Computed values

Within PBE+D3(BJ), In2GaSe3 [C2/m, no. 12] (-3% (001) biaxial strain) is found to have a largest In–ligand distance in the first coordination shell of 2.724 Å and an ε_⊥ (normal to the (001) plane) of 7.450 %.
Within MACE-MPA-0 (machine-learned potential), KScHf2O6 [Amm2] is found to have a lowest zone-center optical phonon frequency (negative if imaginary) of 82.15 cm^-1.
Within PBEsol, bixbyite divanadium trioxide is found to have a cell volume per atom of 10.0 Å³/atom. Experiment gives V2O3 (R-3c) a volume of 9.86 Å³/atom (diffraction).
Within WC, Sc2PBr [Fmmm] (at 3 GPa) is found to have an electronic density of states near the Fermi level (within about 0.2 eV) of 0.624 states/eV per atom.
Within PBEsol, SiC7 [P-43m, no. 215] ((001) plane strained biaxially by +2.4%, remaining dimensions unchanged) is found to have an E(ε) − E(0) of 20.10 meV atom⁻¹ and a mean in-plane stress σ_∥ (positive = tensile) of 19.29 GPa.
BaSnZr2O6 [P4/mmm, no. 123] (at 8 GPa) was studied in MACE-MPA-0 (machine-learned potential), where its cell volume per atom equals 14.4 Å³/atom.
In4Te2SeS [P3m1] was studied in LDA, where its lowest zone-center optical phonon frequency (negative if imaginary) equals 19.10 cm^-1.
Within PBEsol, PdSn4 [Ccce, no. 68] (-0.5% strain applied along the [001] axis) is found to have a cell volume per atom of 23.5 Å³/atom. When unstrained PdSn4 (Ccce) is measured, the volume is 23.55 Å³/atom (diffraction).